Ga3P2As [#156], (11-20) facet, 5.8 Å slab
functional: r²SCAN
electron affinity: 4.94 eV

K3NbSe4 [R3c]
functional: r²SCAN
formation energy from the elements: -1.32 eV/atom

TiGe3O8 [P3m1]
functional: GGA-PBEsol
remark: doubtful
mean nearest-neighbor separation: 1.731 Å
cell parameter a: 5.678 Å
c: 9.334 Å
average distance between Ge and its 4 nearest neighbours: 1.728 Å

MgO, (0 0 1) facet, 6.2 Å slab
functional: r²SCAN
electron affinity: 1.30 eV
expt.: MgO (Fm-3m): electron affinity = 1 eV

WMo2Ni2 [C2/m]
functional: WC
electronic density of states near the Fermi level (within about 0.2 eV): 0.678 states/eV per atom

Cs2Pd3S4 [#69]
functional: GGA-PBEsol
VRH shear modulus G: 9.79 GPa
VRH-averaged elastic modulus E: 25.75 GPa
ω_max(Γ) of the simulation cell: 359.2 cm⁻¹
Poisson's ratio νH in the Hill approximation: 0.316
longitudinal wave velocity of the polycrystalline aggregate: 2.675 km s⁻¹
aggregate shear-wave velocity VS: 1.389 km s⁻¹

HfNb2 [#164], (11-20) facet, 7.1 Å slab
functional: r²SCAN+rVV10
electronic density of states near the Fermi level (within about 0.2 eV): 1.377 states/eV per atom

β-MoB, (0 0 1) facet, 10.7 Å slab
functional: LDA
vacuum work function: 4.45 eV

Cd3Hg3S2Se4 [#156], neutral Hg vacancy (site 1 of 3), supercell size: 36 atoms
functional: r²SCAN
remark: doubtful: the moment doesn't fit the electron count, so bands are partly filled on this k-mesh
total magnetic moment per cell: 0.888 μ_B
max. atomic spin moment ms: 0.116 μ_B

Ga2SeS [P-3m1], sheet, 2 layers
functional: HSE06@PBE
ionization potential (IP): 6.05 eV

TiSnS3Se [P3m1], neutral Ti-on-Sn antisite (next to 6 S), 36-atom cell
functional: HSE
calculated E_LUMO − E_HOMO: 0.093 eV
total magnetic moment per cell: 0.000 μ_B
max. atomic spin moment ms: 0.001 μ_B

Sc2AlAs3 [#71], (0 0 1) facet, 17.2 Å slab
functional: LDA
electronic density of states near the Fermi level (within about 0.2 eV): 0.183 states/eV per atom

3R-WS2, isolated sheet, thickness 1 layer
functional: GGA-PBE
calculated Eg: 1.92 eV
expt.: WS2 (R3m): optical gap = 1.95 eV (film, 1 layer, 295 K, micro-photoluminescence peak)

ThCoAu [#194]
functional: PET-OMat-S (machine-learned potential)
formation energy from the elements: -0.33 eV/atom

Ti2NbN3 [#139], (0 0 1) facet, 12.8 Å slab
functional: GGA-PBEsol
vacuum work function: 3.27 eV

bcc Li
functional: r²SCAN+D3(BJ)
B0: 14 GPa
expt.: bulk modulus = 11.402 GPa (bcc, 298 K, annealed)

willemite-II Si3N4, neutral Si vacancy, supercell size: 28 atoms
functional: rSCAN
total magnetic moment per cell: 4 μ_B
max. atomic spin moment ms: 0.267 μ_B

MoSi3C4 [#156], neutral Mo vacancy, supercell size: 32 atoms
functional: LAK
remark: doubtful: the average over energy may be far from the value at the Fermi level itself, and can even change the other way
electronic density of states near the Fermi level (within about 0.4 eV): 0.209 states/eV per atom

BaSrPI [R3m], (11-20) surface, 9.2 Å film
functional: MACE-MPA-0 (machine-learned potential)
surface energy: 0.54 J/m^2

NbWS3Se [#1], substitutional Te on the Se site (next to 2 Nb and 1 W), 1 of 4 replaced
functional: r²SCAN+D3(BJ)
cell parameter a: 3.292 Å
lattice parameter b: 5.714 Å
c: 12.93 Å
⟨dNN⟩ (dopant site, 3-fold coordination): 2.747 Å
lattice volume change on a per-atom basis: 1.503 %

HgCd2S2Se [#156], (11-20) facet, 8.4 Å slab
functional: r²SCAN+D3(BJ)
calculated Eg: 1.58 eV

CaN2 [#139], (1 0 0) facet, 5.3 Å slab
functional: PBE+D4
remark: doubtful: it includes the strain energy of another functional's geometry
surface energy: 0.77 J/m^2

MgCo6Si4Ge2 [#156]
functional: LDA
electronic density of states near the Fermi level (within about 0.4 eV): 0.510 states/eV per atom

In2Ga4AsN5 [#8]
functional: GGA-PBE
theoretical density: 6.079 g/cm^3
mean nearest-neighbor separation: 2.051 Å
cell parameter a: 18.21 Å
lattice parameter b: 3.439 Å
c: 5.701 Å
conventional unit-cell parameter β: 90.11 deg

zinc-blende AlN
functional: GGA-PBEsol
longitudinal wave velocity of the polycrystalline aggregate: 10.56 km s⁻¹
aggregate shear-wave velocity VS: 6.072 km s⁻¹
Debye temperature from elastic constants: 917.2 K
expt.: AlN (P63mc): longitudinal speed of sound = 10400 m/s (single crystal, thickness extensional mode), transverse speed of sound = 6360 m/s, or 6.36 km/s, Debye temperature = 1150 K (298 K)

InGa3Se2S2 [#156], substitutional Ge on the Ga site (next to 1 Ga and 3 S), dopant: Ge, 16.7%
functional: PBE+D3(BJ)
cell parameter a: 3.793 Å
c: 15.78 Å
⟨dNN⟩ (dopant site, 4-fold coordination): 2.419 Å
lattice volume change on a per-atom basis: 1.218 %

GaAl5N6 [#156], neutral Al vacancy (site 4 of 5), 48-atom cell, chemical potentials of the pure elements
functional: GGA-PBEsol
energy of formation: 9.36 eV

MoReS2Te2 [Imm2]
functional: LAK
electronic density of states near the Fermi level (within about 0.4 eV): 0.367 states/eV per atom

NbHf2S2Te4 [#156], substitutional Se on the S site (next to 3 Hf), 1 of 8 replaced
functional: LDA
remark: doubtful: it includes the strain energy of another functional's geometry
energy of substitution: 0.67 eV

HfTiN2 [P-3m1], C substituting for N, 25% C
functional: GGA-PBE
electronic density of states near the Fermi level (within about 0.4 eV): 0.330 states/eV per atom

alpha-Ta
functional: MACE-MPA-0 (machine-learned potential)
B0: 203 GPa
expt.: bulk modulus = 200 GPa (300 K)

Y3Sc2Al2N7 [R3m], O substituting for N (site 2 of 7), 1 in 21
functional: GGA-PBEsol
remark: doubtful: it includes the strain energy of another functional's geometry
energy of substitution: -2.76 eV